First-principles data

Calculations on Pu2Co in P-62m (+3.6% biaxial strain parallel to (0001)) with r²SCAN (remark: doubtful: it relaxed to a cell whose proportions differ from the given one's by over 8%) yield a net moment of 3.57 μB/atom. With r²SCAN, we obtain for Ti3VC3N in R3m a density of states within about 0.2 eV of the Fermi level of 0.323 states/eV per atom. With r2SCAN-L, we obtain for Cr3B4 in Immm a density of states within about 0.2 eV of the Fermi level of 0.657 states/eV per atom. Calculations on La2CuSi2 in C2/m with PET-OMAD-S (machine-learned potential) yield a volume of 21.6 Å³/atom. With HSE06, we obtain for Ba2ZrS2Te2 in I4/mmm (+3% uniaxial strain along [001], other dimensions held) a mean distance to the nearest neighbour of 2.905 Å, a shortest distance from Te to its first shell of neighbours of 2.959 Å and a longest distance from Te to its first shell of neighbours of 2.959 Å. With AM05, we obtain for Hg3Zn2Te5 in Cm (remark: doubtful: the gap is so narrow that the bands may be inverted) a mean electron mass of 0.03 m_e. Calculations on Ca2AuCu4As3 in P-4m2 with r²SCAN yield an energy of formation of -0.56 eV/atom. Measurements on SnO (P4/nmm) find a refractive index of 2.78 (at 589 nm). With r2SCAN+rVV10, we obtain for SnO in Pca21 an onset of strong absorption (10 per μm) of 2.909 eV, a reflectance at 589 nm of 23.48 %, a refractive index at 589 nm of 2.881, an extinction coefficient at 589 nm of 0.000, a refractive index at 193 nm of 1.530 and an extinction coefficient at 193 nm of 1.248. With revTPSS, we obtain for Pb3Hg2S4Se in I-4m2 a calculated smallest direct gap of 0.901 eV. Calculations on C5H10N2Te2 in C2/c (P = 2 GPa) with rVV10 (remark: doubtful) yield a mean electron mass of 1.45 m_e. With r2SCAN+D3(BJ), we obtain for PtTa2S4Se2 in C2/m (ε_[010] = +1.2%, uniaxial) a density of states within about 0.2 eV of the Fermi level of 0.130 states/eV per atom, an energy relative to the unstrained cell of 1.590 meV/atom and a uniaxial stress, positive in tension of 2.123 GPa. With LDA, we obtain for Sc2AsTe in R-3m (+3% uniaxial strain along [11-20]) a volume of 21.7 Å³/atom. Calculations on In2GaAlAs4 in I-42m with GGA-PBEsol yield an energy of formation of -0.27 eV/atom. Calculations on C13H16Ru in P-1 with HSE06+D3(BJ) (remark: doubtful: the cell isn't fully relaxed; without LO-TO splitting) yield a top optical phonon of 3235 cm-1. Calculations on NiCu6Al in P4/mmm with r2SCAN+rVV10 yield an energy of formation of -0.09 eV/atom. Calculations on Al3PAsSb in P3m1 (in the Ga3PAsSb lattice) with r²SCAN yield a mean distance to the nearest neighbour of 2.439 Å and a mean distance from the Al site to its 4 nearest neighbours of 2.493 Å. With r²SCAN, we obtain for Co4Pt5Ni in P4/mmm (P = 1.5 GPa) a net moment of 1.10 μB/atom. With MS1, we obtain for lutetium sulfide (Lu2S3) in R-3m (+1% biaxial strain parallel to (0001)) a hole mass (harmonic mean over directions) of 0.867 m_e. With TM, we obtain for Hf2NiAl3 in R-3m a density of states within about 0.2 eV of the Fermi level of 0.823 states/eV per atom. Calculations on Ir2Pt7 in P-31m with rMS-RPBEl yield an energy of formation of 0.05 eV/atom. With LDA, we obtain for HgZnTe2 in P3m1 a volume of 30.8 Å³/atom. With PET-MAD-S 1.6+D3(BJ) (machine-learned potential), we obtain for ZnN6 in C2 (-3% biaxial strain in the (001) plane) a volume of 13.3 Å³/atom. Calculations on AgCuAu2Sn2 in Immm (ε_[100] = -2%, uniaxial) with GGA-PBEsol yield a volume of 18.7 Å³/atom. Calculations on CoIn4Cu5 in P3m1 with SOGGA yield an energy of formation of 0.31 eV/atom. With HSE06, we obtain for Hf2ZrN2 in R3m a density of states within about 0.2 eV of the Fermi level of 0.216 states/eV per atom. With SevenNet-l3i5 (machine-learned potential), we obtain for CdHg2Zn2S5 in R3m an energy of formation of -0.48 eV/atom. Calculations on AsNO in Cc with HSE06 yield a calculated smallest direct gap of 4.843 eV, a shear modulus (Hill average) of 30.77 GPa, a Young's modulus (Hill average) of 74.90 GPa, a Poisson's ratio (Hill average) of 0.217, a longitudinal speed of sound in a polycrystal of 4.723 km/s and a transverse speed of sound in a polycrystal of 2.840 km/s. Experiment gives unstrained Zn2V2O7 (C2/m) a volume of 12.71 Å³/atom (diffraction). Calculations on beta-Zn2V2O7 in C2/m (-1.5% biaxial strain in the (001) plane) with HSE06 yield a volume of 12.4 Å³/atom. With r²SCAN, we obtain for Pd3InSn2 in P-6m2 (at 1 GPa) a lattice constant a of 5.604 Å, a lattice constant c of 4.484 Å, a density of 9.143 g/cm³, a mean distance to the nearest neighbour of 2.770 Å, a shortest distance from Sn to its first shell of neighbours of 2.762 Å and a longest distance from Sn to its first shell of neighbours of 2.802 Å. Calculations on Ca2Rh3Zn in R-3m (ε_[0001] = -1%, uniaxial) with PET-MAD-S 1.6 (machine-learned potential) yield an energy relative to the unstrained cell of 1.009 meV/atom and a uniaxial stress, positive in tension of -1.776 GPa. With HSE06, we obtain for Li3LuAs2 in P-3m1 an elastic constant C13 of 21.47 GPa, an elastic constant C33 of 126.8 GPa, an elastic constant C44 of 51.48 GPa, a Poisson's ratio (Hill average) of 0.168, a longitudinal speed of sound in a polycrystal of 4.746 km/s and a transverse speed of sound in a polycrystal of 2.999 km/s. With r²SCAN, we obtain for CsCoS2 in Immm (-2.25% biaxial strain in the (100) plane, other dimensions held) a net moment of 0.92 μB/atom.